| Crystal | Space group | System | Functional | Remark | Result |
|---|---|---|---|---|---|
| Hf2ZrO | Cc | - | r2SCAN meta-GGA | - | surface energy of the lowest termination of the easiest face 1.87 J/m²; work function of the lowest termination of the easiest face 3.79 eV |
| AgHf14ZrO32 | P1 | - | PBE0 | - | formation energy -3.4 eV per atom |
| Ba2PtSi3 | Fmmm | - | r2SCAN meta-GGA | - | volume 26 Å³ per atom |
| Zr6CoAl2 | P-62m | compare: mixture | DFT-LDA | - | volume in LDA 18.99 Å³ per atom; formation energy in LDA -0.354 eV per atom; largest moment on an atom in LDA 0.00 μB |
| LaV3O9(001) surface | P21/m | - | r2SCAN meta-GGA | - | ionization energy 7.8 eV |
| Ca3MgO4 | Cmmm | interstitial cobalt atom | r²SCAN, against HSE06's band edges | - | defect's acceptor level, above the valence-band top 5.05 eV |
| skutterudite Sn3Ir2Se3 | R-3 | - | HSE06 hybrid DFT | - | calculated least direct gap 1.13 eV; calculated band gap with spin-orbit coupling 1.16 eV |
| GaSiSe | R-3m | - | r²SCAN+rVV10 | - | magnetic moment 0.0 μB per atom |
| Mg2In2S5 | P-3m1 | (0001) surface | r²SCAN+rVV10 | - | ionization energy 6.0 eV |
| As2S3 | P-1 | - | HSE06+D3 | - | magnetic moment 0.0 μB per atom |
| SmBi3O6 | R3 | - | r2SCAN meta-GGA | - | bulk modulus 62 GPa |
| CaLaAl3O7(10-1) surface | P21 | - | r2SCAN meta-GGA | - | ionization energy 6.2 eV |
| SrLuCuSe3(130) surface | Cmcm | - | r2SCAN meta-GGA | - | surface energy 0.5 J/m² |
| Ga2ZrO5 | Cmcm | - | r2SCAN meta-GGA | - | density 5.34 g/cm³; energy above competing phases 98 meV/atom; cohesive energy 5.81 eV/atom |
| Pb16CrTi15O48 | Fm-3m | - | DFT (PBEsol) | - | volume 12 Å³ per atom |
| RhPtBeZn | F-43m | - | r2SCAN meta-GGA | - | bulk modulus 215 GPa |
| MnAu4 | I4/m | (121) surface | the study of adsorption in BEEF-vdW (on RPBE's structures) | - | spread of the adsorption energy of N over BEEF-vdW's ensemble 0.35 eV |
| K2Ta5O9 | P4/mmm | - | r2SCAN meta-GGA | - | density 9.13 g/cm³; energy above competing phases 21 meV/atom; cohesive energy 6.83 eV/atom; states at Fermi level 0.18 per eV per atom |
| Ce2MgCu2 | P4/mbm | - | r2SCAN meta-GGA | the magnetic order is undecided | largest atomic moment 0.97 μB; magnetisation 0.00 T; size of the spin polarisation at Fermi level 0.00 % |
| Lu3Zr4N8 | C2/m | - | r2SCAN meta-GGA | - | magnetic moment 0.0 μB per atom |
| LuScN2 | R-3m | - | r2SCAN meta-GGA | - | bulk modulus 198 GPa |
| wurtzite ZnTe | - | - | DD-r²SCANH with spin-orbit coupling | - | excess of the least direct gap over the band gap by DD-r2SCANH 0.00 eV |
| InGe2SbTe5(0001) surface | P3m1 | - | r²SCAN+rVV10 | - | surface energy 0.2 J/m² |
| NdBrF2 | R-3m | - | r²SCAN+rVV10 | - | shear modulus 22 GPa; Young's modulus 56 GPa |
| ZrCu2Cd | Fm-3m | - | r2SCAN meta-GGA | - | volume 16 Å³ per atom |
| Y4MgS2 | Cmcm | - | DFT (PBEsol) | - | volume 25 Å³ per atom |
| CaNiGe2(131) surface | Cmcm | NSP calculation | r2SCAN meta-GGA | - | surface energy 1.0 J/m² |
| AlTi7F24 | P-1 | - | r²SCAN+U | - | bulk modulus 20 GPa |
| C-type Lu2Si2O7 | - | - | PBEsol ΔSCF, scaled to measurement | - | estimated energy of Ce³⁺'s lowest 4f-5d absorption 3.54 eV |
| Zn8Ta15MoN32(01-1) surface | P1 | - | r2SCAN meta-GGA | - | surface energy 1.9 J/m² |
| Ag8Al7RhO16 | P-3m1 | - | r²SCANh | - | formation energy -2.0 eV per atom |
| Zn2O(SO4) | C2/m | - | HSE06 hybrid DFT | - | calculated band gap 5.4 eV |